Compound  Symmetry  System  Theory  Volume per atom [Å^3/atom]  experiment
Na₂CdGeSe₄  I4̄  -  r2SCAN+rVV10  27.7  -
BaSn₄ intermetallic  Cmcm  -  r²SCAN  30.7  -
Zn₃N₂ (zinc nitride)  C2/m  -  HSE  12.5  -
Pb₄ZrTi₃O₁₂ (lead zirconium titanium oxide)  I4mm  -  HSE  13.8  -
GeAsPo3  P21/m  -  r²SCAN  31.8  -
Co2Ni5Si14  C2/m  -  r²SCAN  12.7  -
La₃RhAu₅In₃ intermetallic  P3m1  -  r²SCAN  23.5  -
Zr₃B₄P  P6̄m2  -  r²SCAN  12.2  -
CdGa24P24S  R3m  no spin  r2SCANh  20.4  -
Sr5Hf2Ta11Fe8Ru4Sb13S5  P-4m2  -  r²SCAN  20.3  -
YSiS  P4/nmm  -  r²SCAN  20.2  -
CoBe₄Al intermetallic  F4̄3m  -  r²SCAN  8.7  -
CsAg₂TaTe₃Se  Ama2  -  GGA-PBEsol  33.6  -
SmHgW₂O₈ (samarium mercury tungsten oxide)  P1̄  -  r2SCAN+rVV10  15.5  -
Cs₂Si₂Te₂S₃  P2₁3  -  r2SCAN+rVV10  37.3  -
BaLaCu2O6  Fm-3m  -  r²SCAN  11.7  -
Pt₄HfS₆ (platinum hafnium sulfide)  C2/m  -  r2SCAN+D4  22.8  -
Co₃(C₂O₄)(SeO₃)₂  C2/m  -  r2SCAN+U  12.3  -
Nb₂MoSb₃Te₄  I4̄2m  -  r2SCAN+rVV10  23.3  -
Sr₂₁La₆O₂₆ (strontium lanthanum oxide)  Fm3̄m  -  r²SCAN  17.5  -
beta-pyrochlore RbOs₂O₆  -  -  GGA-PBEsol  14.3  volume = 14.34 Å³/atom (2 K, diffraction)
Sn₂Ge (tin germanide)  I4₁/amd  -  r²SCAN  31.0  -
MgHg₆ intermetallic  R3̄  -  r²SCAN  24.8  -
LiZn₂InTe₄ (lithium zinc indium telluride)  I4̄  -  HSE  30.8  -
SbAsO₄  P2₁/m  -  r2SCAN+rVV10  14.6  volume = 14.65 Å³/atom (diffraction)
Li₂GeV₂O₈  P4̄  -  r²SCAN  13.9  -
AlNOF₄  P2₁  -  HSE06+D3  11.3  -
cubic pyrochlore Bi₂Ti₂O₇  -  -  HSE  12.4  -
CsHg₂AlTe₄ (cesium mercury aluminum telluride)  P3₁21  -  r²SCAN  39.1  -
ordered ZnGa₀.₂₅Al₀.₇₅  R3̄m  -  r²SCAN  15.3  -
CsHTe  P4/nmm  -  HSE  36.2  -
Ti2TaO3  P-6  -  r²SCAN  10.8  -